Computed values

[HISS] Sn2CdTeS2 (Cmcm): volume = 26.7 Å³/atom
[PBEsol] BaZn₂O₃ (Immm): volume = 13.1 Å³/atom
[PBEsol] In2AlPAs2 (I-4m2): volume = 25.4 Å³/atom
[PET-OMat-S (machine-learned potential)] SrMnO3 (Pm-3m): volume = 11.7 Å³/atom; vs experiment: SrMnO3 (P63/mmc): volume 11.64 Å³/atom (diffraction)
[r2SCAN] La₄Ni₄Ge₂AsP (Imm2): volume = 20.5 Å³/atom
[AM05] Sc₂PdAg (Fm3̄m): volume = 18.3 Å³/atom
[PBEsol] HfMoSi (Pnma): volume = 16.2 Å³/atom
[PET-MAD-S 1.6 (machine-learned potential)] RbTlIn₂Cl₄ (P2/m): volume = 33.5 Å³/atom
[PBEsol] GaIn₄As₂Sb₃ (Cm): volume = 30.9 Å³/atom
[r2SCAN+D3(BJ)-ATM] In2AlNAs2 (P3m1): volume = 21.8 Å³/atom
[MEAM (force field)] CrCo4 (I4/m): volume = 11.1 Å³/atom
[r2SCAN+SOC] MgLa₃Al₂ (P4/mmm): volume = 29.0 Å³/atom